DFT results

RbKTeSe2 in Cm / an optimally tuned hybrid with spin-orbit coupling / theoretical electronic band gap 1.94 eV
NaLaCdO3 in #44 / HSE06 hybrid DFT / theoretical electronic band gap 3.41 eV
BaNbO2N in #144 / HSE06 hybrid DFT / theoretical electronic band gap 2.83 eV [expt.: BaNbO2N (Pm-3m): band gap = 2.0 eV (powder, diffuse reflectance)]
RhSiS in #14 / r2SCAN meta-GGA / theoretical electronic band gap 0.84 eV
NaCl-type radium selenide / r2SCAN+rVV10 / theoretical electronic band gap 2.53 eV
Sr2ZnAs2 in #59 / HSE06 hybrid DFT / theoretical electronic band gap 0.82 eV
Hg2AsCl in #51 / r2SCAN+D4 / theoretical electronic band gap 0.73 eV
Rb2Ag2SeS in #38 / DD-RSH-CAM with spin-orbit coupling / theoretical electronic band gap 3.64 eV
BaAl2O(BO3)2 in #155 / r2SCAN meta-GGA / theoretical electronic band gap 5.27 eV [expt.: optical gap = 6.19 eV]
GaS (gallium(II) sulfide) in #12 / HSE06 hybrid DFT / theoretical electronic band gap 1.92 eV [expt.: GaS (β): band gap = 2.5 eV (indirect)]
Tl2Hg3S4 in C2/c / r2SCAN+rVV10 / theoretical electronic band gap 1.77 eV [expt.: optical gap = 2.05 eV (at an unstated temperature)]
PtZrSe4 in R-3m / r2SCAN+rVV10 / theoretical electronic band gap 0.37 eV